Calculated properties

r2SCAN+rVV10 run on rutile TiO2 with 2 Sc for Ti and 1 O vacancy in 8 formula units, lowest arrangement found, (110) film clamped to the lattice of IrO2, space group Imm2, the ideal rutile cell's axes a ≤ b (remark: not checked against measurements; for one orientation of the dopants) finished: a-axis lattice constant = 4.547 Å, b = 4.547 Å, cell parameter along the c axis = 3.163 Å, cell volume divided by the number of formula units = 32.55 Å³, max(abs(α − 90°), abs(β − 90°), abs(γ − 90°)) = 5.2 degrees
r2SCAN+rVV10 run on rock-salt phase of AlN containing 12.5 at.% Zn (cation basis) with a compensating N-site vacancy fraction of 4.17%, stress-free, one quasi-random Al42Zn6N46 cell (remark: not checked against measurements) finished: a-axis lattice constant = 4.076 Å
r2SCAN+rVV10 run on perovskite SrTiO3 with 1 Sc for Ti and 1 interstitial H in 8 formula units, lowest arrangement found, stress-free, space group P1, pseudocubic axes a ≤ b ≤ c (remark: not checked against measurements) finished: a-axis lattice constant = 3.894 Å, b = 3.926 Å, cell parameter along the c axis = 3.967 Å, cell volume divided by the number of formula units = 60.65 Å³, mean octahedron–anion–octahedron bond angle = 169.8 degrees, max(abs(α − 90°), abs(β − 90°), abs(γ − 90°)) = 0.1 degrees
PBEsol run on perovskite SrHfO3 with 1 Mg for Sr in 8 formula units, stress-free, space group Pm, pseudocubic axes a ≤ b ≤ c (remark: not checked against measurements) finished: a-axis lattice constant = 4.056 Å, b = 4.058 Å, cell parameter along the c axis = 4.060 Å, cell volume divided by the number of formula units = 66.82 Å³, mean octahedron–anion–octahedron bond angle = 154.3 degrees, max(abs(α − 90°), abs(β − 90°), abs(γ − 90°)) = 0.9 degrees
PBEsol run on Zr-doped wurtzite AlN with Zr on 6.25% of cation sites and charge-compensating vacancies on 2.08% of cation sites, (0001) film at -2% biaxial strain, one quasi-random Al44Zr3N48 cell (remark: not checked against measurements) finished: a-axis lattice constant = 3.095 Å, unit-cell edge c = 5.034 Å
r²SCAN run on tetragonal Sc2BC2 in I4/mmm finished: cell parameter a = 3.333 Å, unit-cell edge length c = 10.658 Å; vs lab value: a = 3.326, c = 10.674 Å (diffraction)
r²SCAN run on tetragonal Pt3Al in P4/mbm finished: cell parameter a = 5.473 Å, unit-cell edge length c = 7.880 Å; vs lab value: a = 5.465, c = 7.804 Å (GaPt3 type, powder XRD with LaB6 standard)
r2SCAN+rVV10 run on coherent rutile TiO2/SnO2 multilayer with periodic (100) stacking, 3 and 3 cation planes in turn, stress-free, space group P2, the ideal rutile cell's axes (remark: not checked against measurements) finished: a-axis lattice constant = 4.678 Å, b = 4.663 Å, cell parameter along the c axis = 3.089 Å, cell volume divided by the number of formula units = 33.69 Å³, max(abs(α − 90°), abs(β − 90°), abs(γ − 90°)) = 0.1 degrees
LDA run on Y-doped rocksalt GaN with 50% of the cation sites substituted, stress-free, one quasi-random Ga24Y24N48 cell (remark: not checked against measurements) finished: a-axis lattice constant = 4.620 Å
PBEsol run on perovskite CaZrO3, (001) film at +3% biaxial strain, space group Cc, pseudocubic axes a ≤ b (remark: not checked against measurements) finished: a-axis lattice constant = 4.111 Å, b = 4.111 Å, cell parameter along the c axis = 3.962 Å, cell volume divided by the number of formula units = 66.90 Å³, mean octahedron–anion–octahedron bond angle = 147.0 degrees, max(abs(α − 90°), abs(β − 90°), abs(γ − 90°)) = 1.6 degrees
PBEsol run on wurtzite AlN with 16.7% Lu on the cation sublattice, (0001) film at 0% biaxial strain, one quasi-random Al40Lu8N48 cell (remark: not checked against measurements) finished: a-axis lattice constant = 3.214 Å, unit-cell edge c = 5.048 Å
r²SCAN run on orthorhombic ZrIr in Cmcm finished: cell parameter a = 3.4119 Å, b = 19.7281 Å, unit-cell edge length c = 4.3497 Å
LDA run on rutile TiO2 with 1 Zr for Ti in 8 formula units, (001) film at -2% biaxial strain, space group C2, the ideal rutile cell's axes a ≤ b (remark: not checked against measurements) finished: a-axis lattice constant = 4.497 Å, b = 4.497 Å, cell parameter along the c axis = 3.000 Å, cell volume divided by the number of formula units = 30.34 Å³, max(abs(α − 90°), abs(β − 90°), abs(γ − 90°)) = 0.5 degrees
RPBE run on RuAl in Pm-3m finished: cell parameter a = 3.020 Å; vs lab value: a = 2.992 Å (diffraction)
r²SCAN run on A15 Mo3Al in Pm-3n finished: cell parameter a = 4.946 Å; vs lab value: a = 4.95 Å (A15)
LDA run on perovskite SrTiO3/BaTiO3 (001) superlattice, 1 and 3 cation planes in turn, stress-free, space group Cm, pseudocubic axes a ≤ b (remark: not checked against measurements) finished: a-axis lattice constant = 3.925 Å, b = 3.925 Å, cell parameter along the c axis = 3.924 Å, cell volume divided by the number of formula units = 60.44 Å³, mean octahedron–anion–octahedron bond angle = 174.9 degrees, max(abs(α − 90°), abs(β − 90°), abs(γ − 90°)) = 0.1 degrees
PBEsol run on TiO2 in the rutile structure, (110) film strained 25% of the way to the lattice of MoO2, space group Imma, the ideal rutile cell's axes a ≤ b (remark: not checked against measurements) finished: a-axis lattice constant = 4.632 Å, b = 4.632 Å, cell parameter along the c axis = 2.898 Å, cell volume divided by the number of formula units = 31.08 Å³, max(abs(α − 90°), abs(β − 90°), abs(γ − 90°)) = 0.6 degrees
PBEsol run on arsenic-substituted Al0.67Sc0.33N in the wurtzite structure at an anion-site concentration of 4.17%, stress-free, one quasi-random Al32Sc16N46As2 cell (remark: not checked against measurements) finished: a-axis lattice constant = 3.291 Å, unit-cell edge c = 5.070 Å
LDA run on sphalerite-type Zn0.67Mg0.33O with Y occupying 4.17% of the cation sublattice and compensating vacancies occupying 2.08% of it, stress-free, one quasi-random Zn29Mg16Y2O48 cell (remark: not checked against measurements) finished: a-axis lattice constant = 4.516 Å
LDA run on wurtzite Al0.75Sc0.25N with Lu on 2.08% of the cation sites, stress-free, one quasi-random Al35Sc12LuN48 cell (remark: not checked against measurements) finished: a-axis lattice constant = 3.213 Å, unit-cell edge c = 4.954 Å
LDA run on rock-salt MgO with 4 Be for Mg in 16 formula units, lowest arrangement found, stress-free, space group Pmn21, pseudocubic axes a ≤ b ≤ c (remark: not checked against measurements) finished: a-axis lattice constant = 4.138 Å, b = 4.138 Å, cell parameter along the c axis = 4.138 Å, cell volume divided by the number of formula units = 17.71 Å³, max(abs(α − 90°), abs(β − 90°), abs(γ − 90°)) = 0.5 degrees
r²SCAN run on wurtzite GaN with 8.33% Sc on the cation sublattice, (0001) film at 0% biaxial strain, one quasi-random Ga44Sc4N48 cell (remark: not checked against measurements) finished: a-axis lattice constant = 3.212 Å, unit-cell edge c = 5.199 Å
PBEsol run on D022 Al3Hf finished: cell parameter a = 3.913 Å, unit-cell edge length c = 8.834 Å; vs lab value: a = 3.893, c = 8.925 Å (D022)
r²SCAN run on wurtzite GaN with 8.33% Gd on the cation sublattice, (0001) film at +2% biaxial strain, one quasi-random Ga44Gd4N48 cell (remark: not checked against measurements) finished: a-axis lattice constant = 3.307 Å, unit-cell edge c = 5.167 Å